DFT results

We ran PBEsol on tetragonal HfSn$_{3}$O$_{8}$ (hafnium tin oxide) [P422, tetragonal] and found that its median energy of optical transitions is 7.885 eV.
We ran PBEsol on trigonal Fe-Pd compound Fe$_{2}$Pd$_{7}$ [P-31m, trigonal] (using the Fe$_{2}$Ni$_{7}$ cell parameters) and found that its density of states within about 0.2 eV of the Fermi energy is 0.961 states/eV per atom, its electron spin polarization in an energy window around E$_{F}$ is -10.67 % and its largest single-site spin moment (m$_{max}$) is 2.532 μB.
We ran r2SCAN on orthorhombic Ag-Au compound AgAu [Pmma, orthorhombic] (remark: doubtful: two programs disagree under PBEsol) and found that its 589 nm refractive index is 0.505 and its 193 nm refractive index is 1.167.
When trigonal Sn$_{4}$GeS$_{4}$Se$_{6}$ [P3m1, trigonal] (+1.2% strain applied along the [0001] axis) is calculated with HSE06+D3, the cell parameter a is 3.699 Å, the unit-cell edge length c is 31.45 Å, the mass density is 5.122 g/cm3, the ⟨d$_{NN}$⟩ is 2.602 Å, the minimum first-shell distance around Se is 2.570 Å and the longest Se bond length in the first coordination shell is 2.670 Å.
When L10 CoPt [P4/mmm] is calculated with LDA, the net spin moment is 1.04 μB/atom. Experimentally, it has a net moment of 1.2 μB/atom.
When monoclinic Bi$_{2}$TaSbO$_{8}$ [P2/c, monoclinic] is calculated with PBEsol, the electron effective mass m* is 1.12 m_0.
We ran r2SCAN+rVV10 on tetragonal Al-Y compound Al$_{2}$Y$_{3}$ [P4/mmm, tetragonal] (under 6 GPa pressure) and found that its calculated E$_{g}$ is 0.00 eV.
We ran PBEsol on cubic Cs$_{2}$PdF$_{6}$ (cesium palladium fluoride) [Fm-3m, cubic] (using the Fr$_{2}$PdF$_{6}$ cell parameters) and found that its calculated E$_{g}$ is 2.30 eV.
We ran PBEsol on orthorhombic Ge$_{5}$Si$_{4}$C [Imm2, orthorhombic] (under 2.5 GPa pressure) and found that its mean atomic volume is 18.6 Å^3/atom.
We ran HSE06 on tetragonal Pb$_{4}$BeS$_{4}$Te [I4/m, tetragonal] (remark: doubtful: it includes the strain energy of another functional's geometry) and found that its ΔH$_{f}$ is -0.41 eV atom⁻¹.
We ran HSE06 on monoclinic Ba$_{2}$Sr$_{4}$N$_{3}$H$_{3}$ [C2/m, monoclinic] (+1.5% isotropic strain within the (010) plane) and found that its longest N bond length in the first coordination shell is 2.695 Å and its out-of-plane strain normal to (010) is -0.645 %.
We ran PET-OMat-S (machine-learned potential) on triclinic ZnCu$_{2}$Al$_{2}$S$_{6}$ (zinc copper aluminum sulfide) [P1, triclinic] and found that its mean atomic volume is 20.2 Å^3/atom.
We ran HSE06 on SrMnP [P4/nmm] (at 4.5 GPa) (remark: doubtful: the cell isn't fully relaxed) and found that its net spin moment is 1.22 μB/atom.
When BaVSe3 [Pm-3m] is calculated with r2SCAN, the mass density is 5.617 g/cm3, the ⟨d$_{NN}$⟩ is 2.712 Å, the cell parameter a is 5.009 Å and the average of the 2 shortest interatomic distances from the Se site is 2.505 Å.
When stannite-type Cu$_{2}$HgSnSe$_{4}$ (+2.4% isotropic strain within the (001) plane) is calculated with HSE06, the calculated E$_{g}$ is 0.20 eV. Experiment gives unstrained Cu2HgSnSe4 (stannite, I-42m) a band gap of 0.17 eV (300 K, direct).
When orthorhombic Ta-Mn-Ir-Ni compound TaMnIrNi [Pmmm, orthorhombic] is calculated with PBEsol+DMFT, the largest lasting magnetic moment of any d shell in the paramagnetic regime is 1.681 μB, the maximum instantaneous local moment of a d shell is 2.487 μB and the quasi-particle mass in units of the bare band mass is 3.138.